IrPt (R-3m, no. 166) by r2SCAN => atomic volume 14.8 Å^3/atom
Li2NiS4V (C2/m, no. 12) by SevenNet-0 (machine-learned potential) => formation energy per atom -0.85 eV atom⁻¹
RuNiAl2 (P4/mmm) by PBE => near-Fermi-level density of states (DOS, window half-width ≈ 0.2 eV) 0.356 states/eV per atom, mean Fermi velocity ⟨vF⟩ 5.265 10⁵ m/s
MoTaSi2 (R-3m) by PBEsol => near-Fermi-level density of states (DOS, window half-width ≈ 0.2 eV) 0.901 states/eV per atom, mean Fermi velocity ⟨vF⟩ 3.697 10⁵ m/s
CoFe2Pt5 (P4/mmm, no. 123) by EAM (force field) => lowest zone-centre optic mode frequency (negative when imaginary) 65.24 cm^-1
Si3N4 (Fd-3m), on the lattice of Ge3N4 by HSE06@PBE => calculated band gap 3.81 eV; vs observed: unstrained Si3N4 (amorphous): band gap = 5.0 eV (298 K)
BLiSe4Si (I-4, no. 82) by r2SCAN => atomic volume 21.8 Å^3/atom
AlSb (F-43m) by PBE => atomic volume 30.3 Å^3/atom; vs observed: volume = 28.86 Å³/atom (diffraction)
TiCuSb (P63/mmc) by PBE => near-Fermi-level density of states (DOS, window half-width ≈ 0.2 eV) 1.183 states/eV per atom
InO3Sc (R-3, no. 148), biaxially strained by +1% in the (0001) plane, cell otherwise fixed by PBEsol => static dielectric constant ε0 14.2
F3LiV (R-3, no. 148), +1% (0001) biaxial strain by PBEsol => out-of-plane strain ε⊥ for the (0001) orientation -0.808 %
NiTiO3 (R3c) by PBEsol (remark: doubtful) => harmonic mean of the directional hole effective masses 3.783 m0